DFT results

Calculations on 1T-platinum diselenide (P-3m1) (-1% biaxial strain parallel to (0001)) with rev-vdW-DF2 yield a V/N of 20.9 A^3/atom. Experimentally, unstrained PtSe2 (P-3m1) has a volume of 20.18 Å³/atom (diffraction).
With DFT-PBE, we obtain for Al3W2 (Fmmm) (remark: without LO-TO splitting) a maximum zone-center phonon frequency (no LO-TO splitting) of 347 1/cm.